Computed values

CaC2-type C2Y, (001)-plane biaxial strain: +2%, cell clamped out of plane
functional: PET-OMat-S (machine-learned potential)
remark: without LO-TO splitting
maximum zone-center phonon frequency (no LO-TO splitting): 1640 1/cm

CoPtW [Imm2], uniaxial [010] strain of -1%
functional: r2SCAN
cell length a: 2.711 Å
cell length b: 3.666 Å
lattice constant c: 8.220 Å
calculated density: 17.80 g/cm³
⟨d_NN⟩: 2.602 Å
shortest Pt–neighbor distance in the first coordination shell: 2.639 Å

AgWZn2 [P4/mmm]
functional: r2SCAN+SOC
atomic volume: 15.0 Å³/atom

Cd2Y [P6/mmm]
functional: PET-OMat-S (machine-learned potential)
atomic volume: 24.9 Å³/atom
observed: Cd2Y (P-3m1): volume = 24.09 Å³/atom (diffraction)